Br2 Pt3 S2 [#71] by HSE06+D3 → mean atomic volume 21 Å³ per atom
RbI [F-43m] by HSE06 → calculated electronic band gap 4.8 eV; vs experimental value: RbI (rocksalt, Fm-3m): band gap = 6.1 eV